Computed values

tetragonal GeS2 (I-42d) was studied in PBEsol, where its lattice constant a equals 5.576 Å, its lattice constant c equals 9.012 Å, its density equals 3.242 g/cm³ and its mean distance to the nearest neighbour equals 2.229 Å. Experiment gives GeS2 (I-42d) a = 5.48, c = 9.14 Å (II). Experiment gives GeS2 (orthorhombic, Fdd2) a density of 2.94 g/cm³ (single crystal).
Within PBEsol, β-HgS (F-43m) is found to have a lattice constant a of 5.889 Å, a density of 7.567 g/cm³, a mean distance to the nearest neighbour of 2.550 Å, a shortest distance from Hg to its first shell of neighbours of 2.550 Å and a longest distance from Hg to its first shell of neighbours of 2.550 Å. In the lab, HgS (F-43m) shows a = 5.85 Å (cF8) and a density of 7.7 g/cm³ (zincblende, 300 K).
Within PBEsol, rock-salt CaTe (Fm-3m) (at 0.5 GPa) is found to have a lattice constant a of 6.266 Å, a density of 4.526 g/cm³, a mean distance to the nearest neighbour of 3.133 Å, a shortest distance from Ca to its first shell of neighbours of 3.133 Å, a longest distance from Ca to its first shell of neighbours of 3.133 Å and a change in volume of -1.204 %. Measurements on CaTe (B1, Fm-3m) at ambient pressure find a density of 4.33 g/cm³. Measurements on CaTe (NaCl type, Fm-3m) at ambient pressure find a = 6.35 Å (298 K).
wurtzite BP (+1.6% biaxial strain in the (11-20) plane) was studied in PBEsol, where its lattice constant a equals 3.215 Å, its lattice constant c equals 5.359 Å, its density equals 2.920 g/cm³, its mean distance to the nearest neighbour equals 1.963 Å, its shortest distance from B to its first shell of neighbours equals 1.963 Å and its longest distance from B to its first shell of neighbours equals 2.002 Å. In experiments on unstrained BP (cubic, F-43m), the density is 2.97 g/cm³ (theoretical density).
the Rh-Pt-Ni-Al compound RhPtNiAl3 (P4mm) was studied in PBEsol, where its lattice constant a equals 2.935 Å, its lattice constant c equals 9.108 Å, its density equals 9.261 g/cm³ and its mean distance to the nearest neighbour equals 2.542 Å.
Within r2SCAN, A15 V3Si (Pm-3n) is found to have a lattice constant a of 4.678 Å, a density of 5.870 g/cm³, a mean distance to the nearest neighbour of 2.408 Å, a shortest distance from V to its first shell of neighbours of 2.339 Å and a longest distance from V to its first shell of neighbours of 2.864 Å. As measured, it has a = 4.725 Å (cubic) and a density of 5.67 g/cm³ (X-ray).
CrB-type NbB (Cmcm) was studied in PBEsol, where its lattice constant a equals 3.276 Å, its lattice constant b equals 8.690 Å, its lattice constant c equals 3.154 Å, its density equals 7.674 g/cm³ and its mean distance to the nearest neighbour equals 2.137 Å. Experiment gives NbB (Cmcm) a = 3.296, b = 8.722, c = 3.165 Å (polycrystal, 295 K, powder X-ray diffraction, on the paper's own axes) and a density of 7.5 g/cm³ (theoretical (X-ray) density).
Within r²SCAN+D3(BJ), GeSSe (P3m1) (-1% uniaxial strain along [0001]) is found to have a lattice constant a of 3.504 Å, a lattice constant c of 5.934 Å, a density of 4.832 g/cm³, a mean distance to the nearest neighbour of 2.466 Å, a shortest distance from Se to its first shell of neighbours of 2.517 Å and a longest distance from Se to its first shell of neighbours of 2.517 Å. In the lab, unstrained GeSSe (α) shows a density of 4 g/cm³.
Within PBEsol, NaHg2 (P6/mmm) is found to have a lattice constant a of 5.052 Å, a lattice constant c of 3.185 Å, a density of 10.01 g/cm³ and a mean distance to the nearest neighbour of 3.006 Å. Experimentally, it has a = 5.029, c = 3.23 Å (modified AlB2 type) and a density of 9.94 g/cm³ (modified AlB2 type).
Within PBEsol, antifluorite Li2Se (Fm-3m) is found to have a lattice constant a of 5.953 Å, a density of 2.923 g/cm³, a mean distance to the nearest neighbour of 2.578 Å, a shortest distance from Se to its first shell of neighbours of 2.578 Å and a longest distance from Se to its first shell of neighbours of 2.578 Å. Experimentally, it has a = 6.005 Å (antifluorite) and a density of 2.83 g/cm³ (fluorite, X-ray).
Within PBEsol, indium telluride (InTe) (Fm-3m) is found to have a lattice constant a of 6.159 Å, a density of 6.893 g/cm³, a mean distance to the nearest neighbour of 3.079 Å, a shortest distance from In to its first shell of neighbours of 3.079 Å and a longest distance from In to its first shell of neighbours of 3.079 Å. When it is measured, a = 6.177 Å (298 K). When InTe (I4/mcm) is measured, the density is 6.29 g/cm³ (298 K).
diamond cubic Si (Fd-3m) (at 3 GPa) was studied in PBEsol, where its lattice constant a equals 5.381 Å, its density equals 2.394 g/cm³, its mean distance to the nearest neighbour equals 2.330 Å, its shortest distance from Si to its first shell of neighbours equals 2.330 Å, its longest distance from Si to its first shell of neighbours equals 2.330 Å and its change in volume equals -2.954 %. Measurements on Si (diamond, Fd-3m) at ambient pressure find a density of 2.32 g/cm³ (295 K). Measurements on Si (α, cF8, Fd-3m) at ambient pressure find a = 5.431 Å (298 K).
GeC (R-3m) (+1.2% uniaxial strain along [0001]) was studied in PBEsol, where its lattice constant a equals 3.217 Å, its lattice constant c equals 16.56 Å, its density equals 5.682 g/cm³, its mean distance to the nearest neighbour equals 1.782 Å, its shortest distance from Ge to its first shell of neighbours equals 1.997 Å and its longest distance from Ge to its first shell of neighbours equals 1.997 Å.
NiAs-type SnCu (+2% uniaxial strain along [0001]) was studied in PBEsol, where its lattice constant a equals 4.096 Å, its lattice constant c equals 5.080 Å, its density equals 8.201 g/cm³, its mean distance to the nearest neighbour equals 2.612 Å, its shortest distance from Sn to its first shell of neighbours equals 2.684 Å and its longest distance from Sn to its first shell of neighbours equals 2.684 Å. In experiments on unstrained SnCu (NiAs type, P63/mmc), a = 4.198, c = 5.096 Å.
Within PBEsol, HfSnS4 (I-4) is found to have a lattice constant a of 5.652 Å, a lattice constant c of 10.39 Å, a density of 4.257 g/cm³ and a mean distance to the nearest neighbour of 2.391 Å.
Within PBEsol, half-Heusler LuNiSb is found to have a lattice constant a of 6.184 Å, a density of 9.983 g/cm³ and a mean distance to the nearest neighbour of 2.678 Å. In the lab, LuNiSb (F-43m) shows a = 6.219 Å (diffraction).
GaBAsSb (R3m) (+0.8% biaxial strain in the (0001) plane) was studied in r2SCAN, where its lattice constant a equals 3.887 Å, its lattice constant c equals 19.07 Å, its density equals 5.533 g/cm³, its mean distance to the nearest neighbour equals 2.236 Å, its shortest distance from As to its first shell of neighbours equals 2.083 Å and its longest distance from As to its first shell of neighbours equals 2.083 Å.
platinum sulfide (PtS) (P4_2/mmc) (at 16 GPa) was studied in r2SCAN, where its lattice constant a equals 3.329 Å, its lattice constant c equals 6.118 Å, its density equals 11.13 g/cm³, its mean distance to the nearest neighbour equals 2.261 Å, its shortest distance from Pt to its first shell of neighbours equals 2.261 Å and its longest distance from Pt to its first shell of neighbours equals 2.261 Å. Experiment gives PtS (P42/mmc) at ambient pressure a density of 10.25 g/cm³. Experiment gives PtS (tetragonal, B17, P42/mmc) at ambient pressure a = 3.469, c = 6.109 Å.
Within PBE+D3(BJ), brucite MgH2O2 (P-3m1) is found to have a lattice constant a of 3.153 Å, a lattice constant c of 4.584 Å, a density of 2.454 g/cm³ and a mean distance to the nearest neighbour of 1.191 Å. When it is measured, a = 3.147, c = 4.769 Å (brucite, 299 K, X-ray diffraction) and the density is 2.38 g/cm³ (brucite).
Within PBEsol, B2AsSb (R3m) (+1.5% uniaxial strain along [0001]) is found to have a lattice constant a of 3.537 Å, a lattice constant c of 17.65 Å, a density of 5.688 g/cm³, a mean distance to the nearest neighbour of 2.127 Å, a shortest distance from Sb to its first shell of neighbours of 2.206 Å and a longest distance from Sb to its first shell of neighbours of 2.297 Å.
rock-salt TiN (Fm-3m) (+2% uniaxial strain along [111]) was studied in PBEsol, where its lattice constant a equals 4.218 Å, its density equals 5.477 g/cm³, its mean distance to the nearest neighbour equals 2.109 Å, its shortest distance from Ti to its first shell of neighbours equals 2.109 Å, its longest distance from Ti to its first shell of neighbours equals 2.109 Å and its mean transverse strain equals -0.497 %. In the lab, unstrained TiN (NaCl type (B1), Fm-3m) shows a = 4.225 Å. In the lab, unstrained TiN (face-centred cubic, Fm-3m) shows a density of 5.4 g/cm³ (298 K).
ordered Ga0.25Al0.75N (P-4m2) was studied in PBEsol, where its lattice constant a equals 3.119 Å, its lattice constant c equals 8.795 Å, its density equals 4.010 g/cm³, its mean distance to the nearest neighbour equals 1.901 Å, its shortest distance from Al to its first shell of neighbours equals 1.892 Å and its longest distance from Al to its first shell of neighbours equals 1.900 Å.
Within r2SCAN, K2PdBr4 (P4/mmm) (+1% uniaxial strain along [001]) is found to have a lattice constant a of 7.430 Å, a lattice constant c of 4.337 Å, a density of 3.497 g/cm³, a mean distance to the nearest neighbour of 2.731 Å, a shortest distance from Br to its first shell of neighbours of 2.459 Å and a longest distance from Br to its first shell of neighbours of 2.459 Å. Experimentally, unstrained K2PdBr4 (P4/mmm) has a = 7.403, c = 4.293 Å and a density of 3.559 g/cm³.
GaBAs2 (P-4m2) was studied in PBEsol, where its lattice constant a equals 3.650 Å, its lattice constant c equals 5.354 Å, its density equals 5.363 g/cm³ and its mean distance to the nearest neighbour equals 2.210 Å.